Calculations on hexagonal LiNbO$_{2}$ [P6$_{3}$/mmc] (+3% biaxial strain in (0001), no Poisson relaxation) with GGA-PBEsol yield a hole eff. mass (directional harmonic avg.) of 0.575 mₑ, a strain-induced change in total energy of 27.03 meV per atom and a mean biaxial stress (tension positive) of 15.00 GPa.
With GGA-PBEsol, we obtain for a two-dimensional crystal of Mo$_{3}$S$_{5}$Te a hole eff. mass (directional harmonic avg.) of 0.672 mₑ.
Calculations on rhombohedral ZnBi$_{2}$SnO$_{6}$ [R3] with DFT-LDA yield a hole eff. mass (directional harmonic avg.) of 2.093 mₑ.
With PW91, we obtain for trigonal ZnPbSeTe [P3m1] a hole eff. mass (directional harmonic avg.) of 0.393 mₑ.
With GGA-PBEsol, we obtain for InAl2N3 [Cc] a hole eff. mass (directional harmonic avg.) of 0.708 mₑ.
Calculations on cubic pyrochlore Pb$_{2}$Nb$_{2}$O$_{7}$ ((001)-plane biaxial strain: -0.8%) with GGA-PBE (remark: doubtful) yield a hole eff. mass (directional harmonic avg.) of 1.865 mₑ.
Calculations on rhombohedral Ga$_{3}$Al$_{2}$N$_{5}$ [R3m] with r²SCAN yield a hole eff. mass (directional harmonic avg.) of 0.578 mₑ.
Calculations on monoclinic HfTi$_{2}$SiO$_{8}$ [C2/m] (+2% biaxial strain in (001), no Poisson relaxation) with GGA-PBE yield a hole eff. mass (directional harmonic avg.) of 2.463 mₑ, a strain-induced change in total energy of 12.86 meV per atom and a mean biaxial stress (tension positive) of 9.922 GPa.
Calculations on monoclinic CaMgCd$_{2}$Cl$_{8}$ [P2/m] (+3.38% [010]/[100] shear strain) with PBE+D3(BJ) (remark: doubtful) yield a hole eff. mass (directional harmonic avg.) of 1.633 mₑ.
With TPSS, we obtain for anti-Ruddlesden–Popper Ca$_{4}$As$_{2}$O [I4/mmm] (uniaxial strain ∥ [001]: +2%) a hole eff. mass (directional harmonic avg.) of 0.327 mₑ.
With GGA-PBE, we obtain for tetragonal LaSi$_{2}$TaO$_{8}$ [I$\bar{4}$m2] (remark: doubtful) a hole eff. mass (directional harmonic avg.) of 1.365 mₑ.
Calculations on monoclinic SiGe$_{5}$N$_{8}$ [Pm] with GGA-PBEsol (remark: doubtful) yield a hole eff. mass (directional harmonic avg.) of 6.668 mₑ.
Calculations on hexagonal NaScF$_{4}$ [P$\bar{6}$] with DFT-LDA (remark: doubtful) yield a hole eff. mass (directional harmonic avg.) of 5.627 mₑ.
With GGA-PBEsol, we obtain for orthorhombic Al$_{2}$GaPAs$_{2}$ [Imm2] a hole eff. mass (directional harmonic avg.) of 0.220 mₑ.
With PBE+U, we obtain for rhombohedral Li$_{2}$TaAsO$_{6}$ [R$\bar{3}$] a hole eff. mass (directional harmonic avg.) of 2.253 mₑ.
With GGA-PBE, we obtain for Cu2PbO2 [C2/c] (+6.75% shear strain between [100] and [010]) (remark: doubtful) a hole eff. mass (directional harmonic avg.) of 1.286 mₑ.
Calculations on ZrSSe [P3m1] with r²SCAN yield a hole eff. mass (directional harmonic avg.) of 0.397 mₑ.
With r2SCAN+D4, we obtain for zinc-blende GaN [F-43m] (+2% biaxial strain in the (110) plane) a hole eff. mass (directional harmonic avg.) of 0.368 mₑ, a strain-induced change in total energy of 11.65 meV per atom and a mean biaxial stress (tension positive) of 8.149 GPa. Experiment gives unstrained GaN (hexagonal, P63mc) a hole mass of 0.6 m_e (298 K).
Calculations on 3R-MoS2 [R3m] (-1% biaxial strain in the (0001) plane) with GGA-PBEsol yield a hole eff. mass (directional harmonic avg.) of 0.701 mₑ. In experiments on unstrained MoS2 (2H, P63/mmc), the hole mass is 0.8 m_e (in the basal plane, 20 K, ARPES).
Calculations on rhombohedral SnSi$_{4}$C$_{5}$ [R3m] ((10$\bar{1}$0)-plane biaxial strain: +0.75%) with PBE+D3(BJ) yield a hole eff. mass (directional harmonic avg.) of 0.581 mₑ.
With GGA-PBEsol, we obtain for tetragonal Pb$_{2}$ZrSnO$_{6}$ [P4/mmm] (remark: doubtful) a hole eff. mass (directional harmonic avg.) of 1.623 mₑ.
Calculations on Ge4SSe7 [C2] (+1% biaxial strain in the (010) plane) with PBE+D3(BJ) yield a hole eff. mass (directional harmonic avg.) of 0.509 mₑ.
With GGA-PBE, we obtain for orthorhombic Al$_{8}$P$_{7}$As [Pmm2] (uniaxial strain ∥ [010]: +1%) a hole eff. mass (directional harmonic avg.) of 0.335 mₑ, a strain-induced change in total energy of 0.781 meV per atom and a uniaxial stress (tension positive) of 1.199 GPa.
Calculations on orthorhombic SiSe$_{2}$ [Ibam] (uniaxial strain ∥ [001]: -1.2%) with PBE+D3 yield a hole eff. mass (directional harmonic avg.) of 1.420 mₑ, a strain-induced change in total energy of 1.106 meV per atom and a uniaxial stress (tension positive) of -1.009 GPa.